Computed values

At the SOGGA level, the (110) face of Sr4RhAg2 (space group C2/m, monoclinic) (4.4 Å film) (remark: doubtful) shows a work function of 2.29 eV.

At the rev-vdW-DF2 level, the (10-11) face of AlB2-type tantalum diboride (16.6 Å film) shows a work function of 4.70 eV. Measurements on TaB2 (P6/mmm) find a work function of 4.09 eV (298 K).

At the LDA level, a (10-10) thin film of MgZrAl (about 14 Å thick (on the ordered crystal's own axes), with In for the outermost Al) shows a work function of 4.22 eV.

According to LDA, the (11-20) surface of UHg2 (space group P6/mmm) (7.6 Å film) has a work function of 4.23 eV.

At the v2-sregTM level, the (100) surface of Pt2Au (space group I4/mmm) (7.0 Å film) shows a work function of 4.97 eV.

According to HSE06, a (0001) thin film of MnPt2Ni9 (about 12 Å thick ({111} on the underlying cubic axes), with Pd for the outermost Ni) (remark: doubtful) has a work function of 4.87 eV.

According to PBEsol, the (001) face of ScHfZr2 (space group Pnma, orthorhombic) (6.4 Å film) has a work function of 3.24 eV.

According to HISS, the (11-20) face of CoNiCu3 (space group R3m, rhombohedral) (7.4 Å film) (remark: doubtful) has a work function of 4.22 eV.

At the HSE12s level, the (11-20) face of Mg2Pd4AuBi (space group R-3m, rhombohedral) (6.8 Å film) shows a work function of 4.50 eV.

According to AM05, the (010) face of TiNbMoCo (space group Imm2, orthorhombic) (8.5 Å film) has a work function of 3.77 eV.

According to HSE06, the (110) face of Ti3MoRu2 (space group P4/mmm, tetragonal) (8.7 Å film) has a work function of 4.46 eV.

According to HSE06, the (010) surface of Fe4ZnGa (space group C2/m) (8.1 Å film) has a work function of 4.61 eV.

At the HSE06 level, the (110) face of ordered PdIn0.5Al0.5 (space group P4/mmm, tetragonal) (4.3 Å film) (remark: doubtful) shows a work function of 4.50 eV.

According to r²SCAN, the (11-20) face of CrIr2Pd (space group R-3m, rhombohedral) (6.7 Å film) has a work function of 4.56 eV.

At the PBEsol level, the (010) face of In3BiTe (space group P2_1/m, monoclinic) (9.4 Å film) (remark: doubtful) shows a work function of 3.89 eV.

At the PBEsol level, the (100) face of La3Cu (space group Imm2, orthorhombic) (5.4 Å film) shows a work function of 3.08 eV.

According to BEEF-vdW, the (0001) surface of Co2AgSn4 (space group R-3m) (9.0 Å film) has a work function of 4.33 eV.

At the N12 level, the (010) face of Cr5Al (space group Cmmm, orthorhombic) (12.1 Å film) (remark: doubtful) shows a work function of 4.47 eV.

According to rVV10, a nanosheet of Td-tungsten telluride (1 layer) has a work function of 4.60 eV. In the lab, WTe2 (Pmn21) shows a work function of 4.9 eV ((001) face, laser ARPES).

At the PBEsol level, the (010) surface of GaAlAsSb (space group Cm) (5.3 Å film) shows a work function of 4.33 eV.

According to HISS, the (110) surface of BaPtPdAl2 (space group Cmme) (6.7 Å film) has a work function of 3.32 eV.

At the HSEsol level, the (010) surface of Ca2Ga3Al (space group Cm) (4.5 Å film) shows a work function of 3.82 eV.

According to TASK, a substitutional As impurity at the Se site (2-fold site) in a sheet of SbGaSe2Te (1 in 8) (remark: doubtful: the cells may differ in a second way, such as a distortion that only some of them made, so their differences needn't come from the stated change) has a work function of 5.53 eV.

At the r2SCAN+D3(BJ) level, the (110) face of ordered MgZr0.5Ti0.5 (space group P4mm, tetragonal) (6.3 Å film) shows a work function of 3.48 eV.

According to r2SCAN+SOC, the (110) face of HfPd5In4 (space group P4/mmm, tetragonal) (9.4 Å film) has a work function of 4.41 eV.

At the optPBE-vdW level, the (10-10) face of BaAu5 (space group P6/mmm, hexagonal) (16.0 Å film) shows a work function of 4.69 eV.

According to PBEsol, the (100) face of tungsten diphosphide (space group Cmc2_1, orthorhombic) (6.3 Å film) has a work function of 4.99 eV.

According to r²SCAN, the (10-11) face of V3Mn2Al2 (space group R-3m, rhombohedral) (3.5 Å film) (remark: doubtful) has a work function of 4.02 eV.

According to HSE06, the (100) surface of Pt2AuGa2 (space group P4/mbm) (7.4 Å film) has a work function of 4.99 eV.

At the HISS level, a (100) film of Zr2Co2Sn (about 11 Å thick (on the ordered crystal's own axes)) shows a work function of 3.24 eV.

According to HSE06, a (11-20) film of Ni2Ga2Al (about 8 Å thick (on the ordered crystal's own axes), with In for the outermost Al) has a work function of 4.57 eV.

According to vdW-DF2, the (100) surface of ScZrIn (space group I4mm) (6.6 Å film) has a work function of 3.76 eV.